At the r2SCAN+rVV10 level, Li2AgSb [F-43m] shows a calculated band-gap energy of 0.7 eV.
At the hybrid DFT (HSE06) level, Ga$_4$GeS$_4$ [No. 205] shows a calculated smallest direct band-gap energy E$_g$,dir of 2.87 eV.
Measurements on Ag3AsS3 (R3c) find a band gap of 1.85 eV (proustite, powder, diffuse reflectance spectroscopy). According to hybrid DFT (HSE06), proustite Ag$_3$AsS$_3$ has a calculated band-gap energy of 1.9 eV.
At the DFT (r2SCAN) level, ZrGe$_2$O$_6$ [No. 162] shows an elastic shear modulus of 126 GPa and a tensile modulus of 321 GPa.
According to DFT (r2SCAN), NaNi$_4$As$_{12}$ [No. 204] has a magnetization M of 0.0 μB/atom.
At the DFT (r2SCAN) level, the Fe$_3$Ir$_8$ (31$\bar{2}$) surface [No. 12] shows an E$_{vac}$ − E$_F$ of 5.2 eV.
At the DFT (r2SCAN) level, the Ti$_5$VC$_6$ (10$\bar{1}$) surface [No. 12] shows an E$_{vac}$ − E$_F$ of 4.3 eV.
At the G0W0@r2SCAN level, GeSeS [No. 14] shows a calculated smallest vertical QP gap minus fundamental QP gap (G₀W₀ without e–h interaction) of 0.22 eV.
At the derived from the RPA on the volume (on r2SCAN's orbitals) level, KLi$_2$(OH)$_3$ [No. 63] shows a theoretical density from the RPA equilibrium volume of 1.949 g/cm³.
According to derived from r2SCAN and from the RPA on formation and cohesion (on r2SCAN's orbitals), Mg3InN [Pm-3m] has an absolute difference between the RPA and DFT formation energies of 0.038 eV/atom.
At the DFT (r2SCAN) level, the ZrFe$_5$Si$_3$ (21$\bar{2}$) surface [No. 11] shows an E$_{vac}$ − E$_F$ of 4.6 eV.
According to DFT (r2SCAN), the (10-10) surface of Ti4VGe3 [P-31m] has a surface energy σ of 2.0 J/m2.